Calculated properties

YAg in Pm-3m by PBEsol => second-order elastic constant C44 38.18 GPa, Poisson's ratio (Voigt–Reuss–Hill average) 0.329, speed of sound (longitudinal, polycrystalline) 4.013 km/s, transverse elastic wave velocity in the polycrystal 2.028 km/s, ΘD (elastic) 238.1 K [lab value: C44 37.2 GPa (300 K, experiment quoted from Morris et al. 2004)]